SrPtO3 in Cmcm, No. 63; PBEsol; cell volume per atom: 12.3 Å³/atom
Ta3GeN in Cmcm, No. 63; PET-OMat-S (machine-learned potential); cell volume per atom: 14.5 Å³/atom
open-framework elemental silicon (Si24); LAK; cell volume per atom: 21.8 Å³/atom [measured: Si (Fd-3m): volume = 20.02 Å³/atom (300 K, diffraction)]
KHg2Cl5 in Immm; PET-MAD-S 1.6 (machine-learned potential); cell volume per atom: 25.6 Å³/atom
Pb2Zn3S5 in R3m, No. 160, under an applied pressure of 6 GPa; PBEsol; cell volume per atom: 21.9 Å³/atom
CaCu2HfS4 in I222, No. 23, under an applied pressure of 3 GPa; PET-OMat-S (machine-learned potential); cell volume per atom: 19.5 Å³/atom
In3Ga3N3PAs2 in P1, No. 1, under an applied pressure of 4.5 GPa; PBEsol; cell volume per atom: 17.5 Å³/atom
VWO2 in R-3m, No. 166; r2SCAN; cell volume per atom: 10.7 Å³/atom
C12H10Cl2HgN2O4 in P-1; HSE06+D3(BJ); cell volume per atom: 11.2 Å³/atom [measured: volume = 11.63 Å³/atom (298 K, diffraction)]
Ti3AuIn2 in P4/mmm, No. 123, (001)-plane biaxial strain: -1.5%; PBEsol; cell volume per atom: 17.5 Å³/atom
CaNi2AlSi in I-4m2; r2SCAN; cell volume per atom: 15.7 Å³/atom
Ba4CuAgO8 in Cmmm, No. 65; PBEsol; cell volume per atom: 15.1 Å³/atom
Fe4Ni3 in I4/mmm, No. 139; EAM (force field) (remark: doubtful: it relaxed to a cell whose proportions differ from the given one's by over 8%); cell volume per atom: 11.6 Å³/atom
Zr7Te in Fm-3m; BEEF-vdW; cell volume per atom: 22.7 Å³/atom
CoCu in Pm-3m, No. 221; MEAM (force field); cell volume per atom: 11.7 Å³/atom
Ta2Nb4As3Bi3 in Cm, No. 8; PBEsol; cell volume per atom: 19.7 Å³/atom
LaYGeN2O2 in P3m1; r2SCAN; cell volume per atom: 17.0 Å³/atom
CuFeBr2I2 in P1, -1% biaxial strain in the (001) plane; HSE06; cell volume per atom: 36.4 Å³/atom
dimorphite (tetraarsenic trisulfide), (001)-plane biaxial strain: -0.5%; r2SCAN+D3(BJ); cell volume per atom: 26.2 Å³/atom [measured: unstrained As4S3 (Pnma): volume = 26.08 Å³/atom (diffraction)]
lithium tetraselenophosphate in Pmn2_1, No. 31, (010)-plane biaxial strain: -1.6%; PBEsol; cell volume per atom: 22.3 Å³/atom
Ni2CuSn in F-43m, No. 216; PET-OMat-S (machine-learned potential); cell volume per atom: 13.4 Å³/atom [measured: Ni2CuSn (Fm-3m): volume = 13.05 Å³/atom (diffraction)]
InGa5AsSb5 in P3m1, No. 156; B1WC; cell volume per atom: 27.9 Å³/atom
ScInAl2N4 in C2/m, No. 12; PET-OMat-S (machine-learned potential); cell volume per atom: 10.3 Å³/atom
CdSn3Se4 in R-3m, No. 166, R3m-ordered, unlike-pair fraction 25%; r2SCAN; cell volume per atom: 26.2 Å³/atom
AgInP2SeS5 in P1; PET-MAD-S 1.6+D3(BJ) (machine-learned potential); cell volume per atom: 22.0 Å³/atom
Sn7S2Se2Te3 in R-3m, No. 166; r2SCAN; cell volume per atom: 28.4 Å³/atom
MgZn4Se2Te3 in R3m, No. 160, uniaxially strained by +1% along [11-20]; PBEsol; cell volume per atom: 26.7 Å³/atom
LaBiIn2O6 in Pmn21; PBEsol; cell volume per atom: 13.8 Å³/atom
K2LaNb5O15 in P4/mbm, No. 127, (001)-plane biaxial strain: -2.4%; CHGNet 0.3.0+D3(BJ) (machine-learned potential); cell volume per atom: 13.4 Å³/atom
LaH2Cl in R-3m, No. 166; rev-vdW-DF2; cell volume per atom: 17.1 Å³/atom
stannite-type copper cadmium tin sulphide, uniaxially strained by +1% along [110]; AM05; cell volume per atom: 21.1 Å³/atom
Zr5Ru4In in P4/mmm, No. 123, uniaxially strained by -1.2% along [100]; mBEEF; cell volume per atom: 18.0 Å³/atom